Simulation summary

Within r²SCAN, hexagonal Rh3Ta (P6_3/mmc) is found to have a room-temperature resistivity of 11.5 μΩ cm.
Within r²SCAN, tetragonal AgCaPdSi2 (I-4m2) is found to have a room-temperature resistivity of 15.5 μΩ cm.
Within r²SCAN, cubic CuInMg (F-43m) is found to have a room-temperature resistivity of 4.9 μΩ cm.
Within GGA-PBEsol, orthorhombic C4HfTa3 (Cmmm) is found to have a room-temperature resistivity of 17.5 μΩ cm.
cubic CuSiZn (F-43m) was studied in GGA-PBEsol, where its room-temperature resistivity equals 6.8 μΩ cm.
Within GGA-PBEsol, orthorhombic AlC4Hf2Nb (Pmmm) is found to have a room-temperature resistivity of 39.9 μΩ cm.
tetragonal Sc2Y (I4/mmm) was studied in GGA-PBEsol, where its room-temperature resistivity equals 50.8 μΩ cm.
hexagonal Al3Ge2PdSr3 (P-62m) was studied in r²SCAN, where its room-temperature resistivity equals 72.0 μΩ cm.
LaNiCuSi (P63mc) was studied in GGA-PBEsol, where its room-temperature resistivity equals 33.9 μΩ cm.
ZrMoN (P4/nmm) (-1% uniaxial strain along [110]) was studied in GGA-PBEsol, where its room-temperature resistivity equals 17.3 μΩ cm.
hexagonal B4TiY (P6/mmm) (same cell size and shape as YZrB4) was studied in GGA-PBEsol, where its room-temperature resistivity equals 10.4 μΩ cm.
Within r²SCAN, tetragonal As2Si2TaTi (P4mm) (same cell size and shape as TaVSi2As2) is found to have a room-temperature resistivity of 21.8 μΩ cm.
Within r²SCAN, tetragonal NbNiSi (I4/mmm) (same cell size and shape as ZrNiSi) is found to have a room-temperature resistivity of 39.8 μΩ cm.
hexagonal Ga5IrTi3 (P-62m) (same cell size and shape as Zr3IrGa5) was studied in r²SCAN, where its room-temperature resistivity equals 159.2 μΩ cm.
hexagonal BaCuGe (P-6m2) was studied in r²SCAN, where its room-temperature resistivity equals 35.7 μΩ cm.
orthorhombic GePtTe (Pmn2_1) was studied in GGA-PBEsol, where its room-temperature resistivity equals 20.7 μΩ cm.
tetragonal Co2NbRh (P4/mmm) was studied in r²SCAN, where its room-temperature resistivity equals 10.2 μΩ cm.
orthorhombic AuCuPt4Sn2 (Amm2) (same cell size and shape as Ni4AuCuSn2) was studied in r²SCAN, where its room-temperature resistivity equals 10.2 μΩ cm.
tetragonal ruthenia (P4_2/mnm) (+1.5% axial strain along [100] at fixed cross-section) was studied in GGA-PBEsol, where its room-temperature resistivity equals 43.2 μΩ cm. As measured, unstrained RuO2 (P42/mnm) has a resistivity of 35.2 μΩ cm (295 K).
orthorhombic Si4Ti3W (Pmm2) was studied in GGA-PBEsol, where its room-temperature resistivity equals 22.4 μΩ cm.
Within GGA-PBEsol, WRu4Al3 (P4/mmm) is found to have a room-temperature resistivity of 10.5 μΩ cm.
tetragonal BMg2Pt4Zn2 (I4/mmm) was studied in GGA-PBEsol, where its room-temperature resistivity equals 16.3 μΩ cm.
cubic Co3NiSi8 (Pm-3m) was studied in r²SCAN, where its room-temperature resistivity equals 8.2 μΩ cm.
Within r²SCAN, orthorhombic N4TaZr3 (Pmm2) is found to have a room-temperature resistivity of 23.4 μΩ cm.
tetragonal Mo2Ta3V (P4/mmm) was studied in GGA-PBEsol, where its room-temperature resistivity equals 12.1 μΩ cm.
hexagonal AuCa2P2Pd (P-6m2) was studied in r²SCAN, where its room-temperature resistivity equals 15.8 μΩ cm.
TiRuPt (P63/mmc) was studied in r²SCAN, where its room-temperature resistivity equals 33.8 μΩ cm.
Within GGA-PBEsol, monoclinic CaGeIn (C2/m) (same cell size and shape as SrInGe) is found to have a room-temperature resistivity of 55.4 μΩ cm.
rhombohedral GaLaPt2 (R-3m) was studied in GGA-PBEsol, where its room-temperature resistivity equals 18.2 μΩ cm.
Within r²SCAN, rhombohedral LaMgNi2 (R-3m) (same cell size and shape as LaNi2In) is found to have a room-temperature resistivity of 32.5 μΩ cm.
Mg2Ni3In (R-3m) was studied in r²SCAN, where its room-temperature resistivity equals 20.6 μΩ cm.
NbAuAl (P63/mmc) was studied in r²SCAN, where its room-temperature resistivity equals 63.2 μΩ cm.